Simulation summary

Mo3WS8 [Imm2]
functional: PBE+D3(BJ)
volume: 17.3 Å^3/atom

orthorhombic ZrCr₂Nb₂N₅ [#44]
functional: DFT-PBE
remark: not the ground state
density of states within about 0.2 eV of the Fermi energy: 0.419 states/eV per atom
spin polarization P close to the Fermi level: 5.96 %

V2O3F [C2/m]
functional: PBE+U
highest spin moment of any atom: 1.910 μ_B

trigonal TaNb₂C₃ [#164], (0001)-plane biaxial strain: +1.6%, cell clamped out of plane
functional: MACE-MPA-0 (machine-learned potential)
strain energy Es: 13.68 meV/atom
direction-averaged in-plane stress σip (positive for tension): 11.57 GPa

tetragonal Hg₂SnSe₂Te [#139]
functional: DFT-PBEsol
density of states within about 0.2 eV of the Fermi energy: 0.296 states/eV per atom

Al2Cu [P-3m1]
functional: DFT-PBEsol
lowest zone-center optical phonon frequency (negative if imaginary): 160.7 cm^-1

orthorhombic ZrTi₂TaVN₅ [#44], under uniaxial strain of -3% in the [001] direction
functional: SevenNet-0 (machine-learned potential)
strain energy Es: 6.168 meV/atom
applied uniaxial stress (σ > 0 for tension): -6.608 GPa

rhombohedral ZrSiC₂ [#160]
functional: DFT-PBEsol
theoretical VBM–CBM gap: 0.60 eV

triclinic SnGeBi₂Te₅ [#1]
functional: DFT-PBEsol
lattice parameter a: 6.185 Å
unit-cell parameter b: 7.446 Å
length of lattice vector c: 7.539 Å
density: 7.123 g/cm^3
average nearest-neighbor distance ⟨dNN⟩: 2.937 Å

L10 AuCu [#123], under 6 GPa pressure
functional: DFT-PBEsol
volume: 13.8 Å^3/atom
observed: AuCu (P4/mmm) at ambient pressure: volume 14.39 Å³/atom (diffraction)

orthorhombic Co₄Pd₃Ni [#38]
functional: DFT-PBEsol
longest Pd–X distance (X = first-shell neighbor): 2.733 Å

orthorhombic Al₄P₃As [#25]
functional: PET-MAD-S 1.6 (machine-learned potential)
remark: without LO-TO splitting
ω_max(Γ): 434 cm^-1

As3SbSeTe5 [Cm]
functional: DFT-PBE
density: 5.877 g/cm^3
average nearest-neighbor distance ⟨dNN⟩: 2.832 Å
lattice parameter a: 20.66 Å
unit-cell parameter b: 4.110 Å
length of lattice vector c: 7.120 Å
β (conventional cell): 96.13 deg

cubic SrHfO3 [Pm-3m]
functional: DFT-PBE
remark: without LO-TO splitting
ω_max(Γ): 579 cm^-1

tetragonal La₃RuAl₂O₉ [#123]
functional: DFT-PBEsol
formation energy per atom: -2.99 eV atom⁻¹

hexagonal AlB₃N₂P₂ [#187]
functional: DFT (LDA)
hole effective mass (harmonic mean over directions): 0.196 m_e
Voigt–Reuss–Hill shear modulus: 39.14 GPa
polycrystalline Young's modulus (Hill): 100.7 GPa
C11: 376.4 GPa
C12: 211.7 GPa

orthorhombic Ba₂ZrTiO₆ [#25]
functional: MACE-MPA-0+D3(BJ) (machine-learned potential)
volume: 14.2 Å^3/atom

rhombohedral RuCo₂NiSi₈ [#160]
functional: MACE-MPA-0 (machine-learned potential)
Voigt–Reuss–Hill shear modulus: 40.70 GPa
polycrystalline Young's modulus (Hill): 113.2 GPa
C11: 230.4 GPa
C12: 138.2 GPa
C13: 138.5 GPa
C33: 261.0 GPa

AgCu5Sb2 [Amm2]
functional: DFT-PBEsol
remark: doubtful: it relaxed to a cell whose proportions differ from the given one's by over 8%
formation energy per atom: 0.12 eV atom⁻¹

hexagonal Cs₂Cd₃N₂S [#191]
functional: DFT (LDA)
remark: doubtful: the gap is so narrow that the bands may be crossed or inverted
theoretical direct band gap: 0.034 eV

platinum, under 6 GPa pressure
functional: DFT-PBE
density of states within about 0.2 eV of the Fermi energy: 1.808 states/eV per atom
average electron speed at the Fermi level: 4.267 10⁵ m/s
ħω_p (directional average): 8.716 eV
⟨ρλ⟩ (orientational average): 3.516 10⁻¹⁶ Ω m²
observed: Pt (Fm-3m) at ambient pressure: plasma energy 5.15 eV (Drude fit by eye to infrared optical constants)

cubic CsKO [#216], +1.6% biaxial strain parallel to (111)
functional: DFT (LDA)
static dielectric constant κ: 11.3

hexagonal Al₂InGaO₆ [#187]
functional: SevenNet-0 (machine-learned potential)
volume: 11.2 Å^3/atom

orthorhombic SiGeN₂F₂ [#65]
functional: PBE+D3(BJ)
lattice parameter a: 5.856 Å
unit-cell parameter b: 7.399 Å
length of lattice vector c: 2.834 Å
density: 4.510 g/cm^3
average nearest-neighbor distance ⟨dNN⟩: 1.875 Å

orthorhombic In₄PAs₃ [#38]
functional: DFT-PBE
remark: without LO-TO splitting
ω_max(Γ): 283 cm^-1

tetragonal PbTi₂SnO₆ [#99], -0.75% biaxial strain parallel to (110)
functional: DFT (r2SCAN)
volume: 13.2 Å^3/atom

zinc-blende aluminum phosphide, under uniaxial strain of +1.5% in the [001] direction
functional: DFT (LDA)
lowest zone-center optical phonon frequency (negative if imaginary): 435.7 cm^-1
mean electronic dielectric constant ε∞: 8.336
polarization-averaged long-wavelength refractive index: 2.887
birefringence Δn (ne − no): 0.019
observed: unstrained AlP (F-43m): electronic permittivity 7.56; unstrained AlP (zincblende, F-43m): refractive index 3 (298 K)

orthorhombic TiAl₂ [#65]
functional: DFT-PBE
volume: 15.9 Å^3/atom
observed: volume 16.09 Å³/atom (diffraction)

hexagonal Ni₃CuIn₂ [#187]
functional: DFT-PBE
theoretical VBM–CBM gap: 0.00 eV

gamma-copper(I) iodide
functional: GFN1-xTB (tight binding)
theoretical direct band gap: 2.678 eV
observed: band gap 3.1 eV (γ, direct)

trigonal Fe₆SnPb₂Si₃ [#156]
functional: DFT-PBE
net spin moment: 0.61 μB per atom

cubic indium monotelluride [#225], under 2 GPa pressure
functional: PBE+D3
volume: 29.3 Å^3/atom
observed: InTe (Fm-3m) at ambient pressure: volume 29.22 Å³/atom (diffraction)